DFT results

GGA-PBE gives HfZrN2 [P3m1] (remark: doubtful: it includes the strain energy of another functional's geometry) a formation energy of -1.68 eV per atom.
PBE+D3(BJ) predicts that tetradymite-type Sb₂SeTe₂ (-2% biaxial strain in the (0001) plane) has a lattice constant a of 4.104 Å, a lattice constant c of 29.94 Å, a density of 6.589 g/cm³, a mean distance to the nearest neighbour of 2.969 Å, a shortest distance from Se to its first shell of neighbours of 2.977 Å and a longest distance from Se to its first shell of neighbours of 2.977 Å. When unstrained Sb2SeTe2 (rhombohedral tetradymite, R-3m) is measured, a = 4.178, c = 29.896 Å (300 K, hexagonal setting, powder XRD).
rigid-ion Morse (force field) gives MgZn₃O₄ [P3m1] (-1% uniaxial strain along [0001]) a volume of 11.7 Å³ per atom.
GLLB-SC gives H₂SeO₃ [P1] an electron effective mass of 1.25 electron masses.
SevenNet-l3i5+D3(BJ) (machine-learned potential) predicts that wurtzite CdTe has a volume of 34.8 Å³ per atom. In the lab, CdTe (F-43m) shows a volume of 34.01 Å³/atom (diffraction).
GGA-PBE predicts that SrHfBi₂Sb₄ [P4/mmm] (+2% biaxial strain in the (001) plane) has a calculated band gap of 0.00 eV.
GGA-PBE predicts that rock-salt SnTe [Fm3̄m] has a shear modulus (Hill average) of 27.53 GPa, a Young's modulus (Hill average) of 67.33 GPa, an elastic constant C11 of 115.1 GPa, an elastic constant C12 of 3.21 GPa, an elastic constant C44 of 16.39 GPa and a Poisson's ratio (Hill average) of 0.223. When SnTe (Fm-3m) is measured, the shear modulus is 19.7 GPa (ultrasonic pulse echo), the Young's modulus is 51.2 GPa (ultrasonic pulse echo), the C11 is 109.3 GPa (cubic, 293 K), the C12 is 2.1 GPa (298 K), the C44 is 11.72 GPa (298 K) and the Poisson's ratio is 0.267 (isotropic average of measured elastic constants).
GGA-PBEsol predicts that B2 HfRu [Pm-3m] has a bulk modulus of 217 GPa.
GGA-PBEsol predicts that InGaAlP₃ [P3m1] (+3% biaxial strain in the (0001) plane) has a strain normal to the (0001) plane of -1.557 %.
HSE gives a 2D form of InBiNb₂S₄Se₄ a calculated band gap of 1.02 eV.
WC gives HfTa₂ [Fd3̄m] a volume of 19.5 Å³ per atom.
DFT-LDA gives alpha-MnTe [P63/mmc] (-1.5% uniaxial strain along [0001]) (remark: doubtful) a density of states within about 0.2 eV of the Fermi level of 0.320 states/eV per atom.
PET-OMAD-S (machine-learned potential) predicts that In₄GaAl₂P₇ [R3m] (at 1 GPa) has a volume of 22.9 Å³ per atom.
GGA-PBE gives CaYScO₄ [I4mm] a volume of 13.6 Å³ per atom.
HSE predicts that YScSi2O7 [C2] has a calculated band gap of 6.61 eV.
GGA-PBE predicts that GeTiO₃ [Amm2] (at 16 GPa) has a lattice constant a of 3.711 Å, a lattice constant b of 5.424 Å, a lattice constant c of 5.533 Å, a density of 5.025 g/cm³, a mean distance to the nearest neighbour of 1.851 Å and a shortest distance from Ge to its first shell of neighbours of 1.939 Å.